We ran optB88-vdW on BaPd<sub>2</sub>P<sub>2</sub> (I4/mmm) and found that its average volume per atom is 21.0 Å^3/atom. We ran r²SCAN on Ta3WCo2 (Fmm2) and found that its unit-cell edge length a is 4.902 Å, its b-axis lattice constant is 8.603 Å, its length of lattice vector c is 8.501 Å, its crystallographic density D<sub>x</sub> is 15.65 g/cm3, its ⟨d<sub>NN</sub>⟩ is 2.536 Å and its minimum first-shell coordination distance d<sub>min</sub> of W is 2.585 Å. We ran GGA-PBEsol on NaCuC<sub>2</sub> (P4/mmm) (-0.5% axial strain in the [100] direction) (remark: doubtful) and found that its static dielectric constant κ is 7.0. When ordered Cd<sub>0.4</sub>Hg<sub>0.6</sub>Se (R3m) is calculated with PET-MAD-S 1.6+D3(BJ) (machine-learned potential), the average volume per atom is 28.9 Å^3/atom. Measurements on unstrained CdS (F-43m) find a volume of 24.81 Å³/atom (diffraction). When zinc blende CdS (F-43m) (-2% axial strain in the [001] direction) is calculated with PET-OMAD-S (machine-learned potential), the average volume per atom is 24.7 Å^3/atom. When Ba2TaSnO6 (P4/mmm) is calculated with GGA-PBEsol, the calculated band gap is 0.00 eV. We ran PBEsol+U on NaScTiPbO<sub>6</sub> (R3) (remark: doubtful: it includes the strain energy of another functional's geometry) and found that its mixing enthalpy with respect to R3 NaScPb<sub>2</sub>O<sub>6</sub> and R3 NaScTi<sub>2</sub>O<sub>6</sub> is 4.764 meV atom⁻¹. We ran rVV10 on Al<sub>3</sub>VO<sub>4</sub>Cl<sub>4</sub> (Fmm2) and found that its B<sub>0</sub> is 51 GPa.